Calculated properties

Ge5Si3 (Cm), +3% [100] uniaxial strain
functional: PBEsol
mean atomic volume: 22.2 Å3/atom

In4GaAs3Sb2 (Cm), -0.8% biaxial strain parallel to (010)
functional: PET-OMAD-S+D3(BJ) (machine-learned potential)
mean atomic volume: 28.1 Å3/atom

B2 RuGa (Pm-3m)
functional: rVV10
mean atomic volume: 14.1 Å3/atom
observed: volume = 13.64 Å³/atom (diffraction)

LaYTi2Se6 (Fm-3m)
functional: SevenNet-0 (machine-learned potential)
mean atomic volume: 24.0 Å3/atom

Ge3Si3N8 (R3)
functional: PET-OMat-S (machine-learned potential)
mean atomic volume: 10.7 Å3/atom

TaNbC (Cm)
functional: PBE
mean atomic volume: 14.1 Å3/atom

MgAl3B8 (Pmmm), +2.4% biaxial strain parallel to (001)
functional: r2SCAN
mean atomic volume: 9.0 Å3/atom

Ti2Ni (Fd-3m), +1.2% [001] uniaxial strain
functional: MEAM (force field)
mean atomic volume: 15.1 Å3/atom
observed: unstrained Ti2Ni (Fd-3m): volume = 15.11 Å³/atom (diffraction)